DFT results

At the HSE06@PBE level, a (110) slab of anatase-type ZrO2 (4.2 Å thin film) shows a computed lowest direct band-gap energy E_dir of 4.768 eV. In the lab, bulk ZrO2 (monoclinic, P21/c) shows a smallest direct gap of 5.3 eV (electron energy loss spectroscopy).

According to rev-vdW-DF2, monoclinic HfPtS4 [P2/m, no. 10] has an electron effective mass m* of 0.43 m_e.

According to r²SCAN, the Li_Na defect (site 2 of 2) in monoclinic Na2AlInSi4O12 [C2, no. 5] (1/4 substitution) has a computed maximum bandgap in the neighbourhood of the Fermi energy of 4.952 eV and a computed energy gap between occupied and unoccupied states of 4.952 eV.

At the PBEsol level, a (11-20) slab of ferroelectric LiNbO3 [R3c, no. 161] (5.1 Å thin film) shows an IP of 6.36 eV.

At the PBEsol level, a (110) slab of tetragonal TiAuCu2 [P4/mmm, no. 123] (6.7 Å thin film) shows a γ_surf of 1.51 J/m^2.

According to vdW-DF-C09, a 2D slab of monoclinic ZrMo3Se3Te5 [Pm, no. 6] (2-layer-thick film) has a computed Eg of 0.00 eV.

According to r²SCAN, a 2D slab of trigonal SiH [P-3m1, no. 164] (2-layer-thick film) has an IP of 5.27 eV.

At the rev-vdW-DF2 level, a 2D slab of rhombohedral SnAsSe3 [R-3, no. 148] (2-layer-thick film) shows an average nearest-neighbour interatomic distance of 2.505 Å, an out-of-plane distance between the outermost atoms of 10.48 Å and an average interlayer spacing of 6.851 Å.

According to PBEsol+D3, the (110) surface of chalcopyrite AgGaSe2 [I-42d] (4.2 Å film) has an IP of 6.05 eV.

At the PBEsol level, a (111) slab of awaruite (Ni3Fe) (6.0 Å thin film) shows an average nearest-neighbour interatomic distance of 2.435 Å, a vertical distance between the film's topmost and bottommost nuclei of 3.987 Å and a separation of the closest pair of atoms of 2.429 Å.

According to HSE06, a 2D slab of 6R-PbI2 (4-layer-thick film) has a computed Eg of 3.02 eV. When PbI2 (P63mc) is measured, the optical gap is 2.58 eV (nanostructure, 3 layers, 3 nm, 4 K, exciton photoluminescence peak wavelength).

According to PBE, monoclinic ScAlO3 [C2/m, no. 12] has a formation energy per atom of -3.19 eV atom⁻¹.

According to PBEsol, cubic Cs2PdCl6 [Fm-3m, no. 225] has a calculated density of 3.700 g/cc, an average nearest-neighbour interatomic distance of 2.602 Å, a cell parameter a of 10.16 Å and an average distance between Cs and its 12 nearest neighbours of 3.601 Å. Experimentally, it has a = 10.16 Å (K2PtCl6 type).

At the SevenNet-0 (machine-learned potential) level, the (001) surface of HfTiSi4 [P2/c] (9.1 Å film) shows a γ_surf of 1.28 J/m^2.

According to PBEsol, the (10-10) surface of HgTe [P3221] (13.0 Å film) has an average nearest-neighbour interatomic distance of 2.715 Å, a vertical distance between the film's topmost and bottommost nuclei of 13.02 Å and a separation of the closest pair of atoms of 2.670 Å.

According to SCAN, Zn substituting for Ni (site 1 of 3) in Fe3Co2Ni3 [P-4m2] (16.7% Zn) has a N(E) within ~0.4 eV of EF of 0.578 states/eV per atom, a spin polarization around the Fermi energy of -52.65 %, a total spin magnetic moment of the cell of 26.93 μB and a maximum local spin moment of 2.902 μB.

According to r²SCAN, Bi4O4I3Br [Pm] has a direction-averaged optical dielectric constant of 6.496 and a zero-frequency electronic refractive index (directional average) of 2.549.

According to PBEsol, half-Heusler ScPdSb [F-43m, no. 216] has a cell parameter a of 6.292 Å, a calculated density of 7.285 g/cc, an average nearest-neighbour interatomic distance of 2.724 Å and a separation of the closest pair of atoms of 2.724 Å.

According to revPBE+D3(BJ), a 2D slab of orthorhombic SrH4O3 [Pmc2_1, no. 26] (2-layer-thick film) has an electron effective mass m* of 0.53 m_e.

At the PBEsol level, δ-WN [P-6m2] shows a cell parameter a of 2.845 Å, a cell length c of 2.882 Å, a calculated density of 16.26 g/cc, an average nearest-neighbour interatomic distance of 2.185 Å and a separation of the closest pair of atoms of 2.185 Å. Experimentally, it has a = 2.893, c = 2.826 Å (simple hexagonal, 298 K) and a density of 15940 kg/m³ (hexagonal).

At the PBEsol+D3(BJ) level, the neutral V_O defect in rock-salt MgO (simulation box of 54 atoms) shows a computed maximum bandgap in the neighbourhood of the Fermi energy of 2.732 eV and a computed energy gap between occupied and unoccupied states of 2.732 eV. Measurements on undoped MgO (Fm-3m) find a band gap of 7.77 eV (reflectance).

According to r²SCAN, a 2D slab of SnCdO2 (remark: doubtful) has an IP of 5.58 eV.

At the LDA level, monoclinic Lu3YO6 [Pm, no. 6] shows a formation energy per atom of -4.06 eV atom⁻¹.

According to PBEsol, a (11-20) slab of CuPt-ordered InP0.5As0.5 [R3m, no. 160] (8.5 Å thin film) has an IP of 5.07 eV.